Simulation summary

orthorhombic Y<sub>5</sub>Co<sub>2</sub>Pt in Fmmm, Fe-for-Co substitution, site fraction 1/8 by DFT-PBEsol → substitution energy 0.47 eV
tetragonal Ca<sub>2</sub>Cu<sub>4</sub>Si<sub>3</sub>P in P4mm by DFT-HSE06 → N(E) within ~0.4 eV of E<sub>F</sub> 0.200 states/eV per atom
rhombohedral Ba<sub>6</sub>PdAu<sub>2</sub>Ag in R3, neutral Ag-on-Au antisite (next to 6 Ba and 1 Pd), supercell size: 30 atoms by vdW-DF-cx → N(E) within ~0.4 eV of E<sub>F</sub> 0.599 states/eV per atom
tetragonal VW<sub>4</sub>Si<sub>3</sub> in I4/mcm, (100) surface, t<sub>film</sub> = 9.6 Å by DFT-r2SCAN → WF 4.75 eV
rhombohedral Te<sub>2</sub>Se in R3m by r²SCAN+D3(BJ) → V/N 30.9 Å³/atom
trigonal Mg<sub>4</sub>Rh<sub>2</sub>Ag<sub>3</sub> in P-3m1, (10-10) surface, t<sub>film</sub> = 3.8 Å by DFT-r2SCAN (remark: doubtful) → N(E) within ~0.2 eV of E<sub>F</sub> 0.375 states/eV per atom
HfTa4C5 in I4/m by DFT-r2SCAN → length of lattice vector a 7.104 Å, unit cell dimension c 4.492 Å
Sc2GaAlN4 in C2/m by DFT-r2SCAN → calculated largest E<sub>g</sub> near the Fermi energy 1.541 eV, calculated highest occupied to lowest unoccupied eigenvalue gap 1.541 eV
monoclinic Sr<sub>2</sub>Ta<sub>2</sub>O<sub>7</sub> in C2/m, (110) surface, t<sub>film</sub> = 11.2 Å by r²SCAN+D3(BJ) → VBM depth below vacuum 6.27 eV
β-MgMoO<sub>4</sub> in C2/m, Cu-for-Mg substitution (site 1 of 2), site fraction 1/4 by DFT-r2SCAN → calculated largest E<sub>g</sub> near the Fermi energy 1.791 eV, calculated highest occupied to lowest unoccupied eigenvalue gap 0.791 eV; vs experiment: undoped MgMoO4 (C2/m): band gap = 4.97 eV (single crystal, optical absorption edge)
Ni3AuC in Pm-3m, Ga substituting for Au, 1 in 8 by DFT-PBEsol → length of lattice vector a 3.781 Å, avg. dopant–NN distance (12 neighbors) 2.556 Å, relative change in volume per atom -0.613 %
hexagonal In<sub>3</sub>PAs<sub>2</sub> in P6<sub>3</sub>mc, neutral As-site vacancy (site 1 of 2), supercell size: 36 atoms by SCAN0 → total magnetic moment per cell 1 μ_B, maximum site-projected spin moment 0.097 μ_B
chalcopyrite CdGeAs2 in I-42d, Cr substituting for Ge, 1 in 8 by DFT-r2SCAN → length of lattice vector a 5.976 Å, unit cell dimension c 11.29 Å, avg. dopant–NN distance (4 neighbors) 2.397 Å, relative change in volume per atom -0.408 %
Y2ScGe2 in P4/mbm, (100) surface, 3.6 Å film by HISS → WF 3.07 eV
BaB2VO6 in R-3, Zn substituting for B, 1 in 8 by r²SCAN+rVV10 → substitution energy 3.97 eV
tetragonal Y<sub>5</sub>PtTe<sub>4</sub> in I4/mmm, (110) surface, t<sub>film</sub> = 6.0 Å by DFT-HSE06 → WF 3.27 eV